Simulation summary

| Formula | Symmetry | Case | Theory | Remark | Result | observed |
|---|---|---|---|---|---|---|
| SrRuGe$_{3}$ | I4mm | - | N12 | - | N(E) within ~0.2 eV of E$_{F}$ 0.583 states/eV per atom | - |
| AgCN4H4 | P-1 | Cd substituting for Ag, 1 in 4 | DFT-LDA | doubtful: it includes the strain energy of another functional's geometry | energy of substitution 0.47 eV | - |
| BaNb$_{2}$O$_{6}$ (barium metaniobate) | Pbam | - | r2SCAN meta-GGA | - | cell parameter a 6.129 Å; unit-cell parameter b 10.47 Å; c-axis length 3.898 Å | - |
| Ti$_{2}$Ni | Cmcm | - | SevenNet-0 (machine-learned potential) | - | volume per atom 14.9 Å³/atom | Ti2Ni (Fd-3m): volume 14.94 Å³/atom (diffraction) |
| Pt$_{2}$CoAl$_{3}$ | P4/mmm | - | SevenNet-l3i5 (machine-learned potential) | - | volume per atom 13.7 Å³/atom | - |
| NbRh | P4/mmm | Pd$_\text{Rh}$ center, doped with 25% palladium | r2SCAN meta-GGA | - | N(E) within ~0.4 eV of E$_{F}$ 0.789 states/eV per atom | - |
| NaSnF$_{2}$Cl | P2$_{1}$/m | neutral Vac$_\text{Cl}$ center, 30-atom supercell | optPBE-vdW | - | net μ$_{spin}$ per cell 1.001 μB; largest local magnetic moment (spin contribution) 0.300 μB | - |
| Ca5SbP2 | I4/mcm | neutral Ca vacancy (3-fold site), 32-atom cell, from the pure elements | DFT (PBEsol) | - | E$_{f}$ 2.02 eV | - |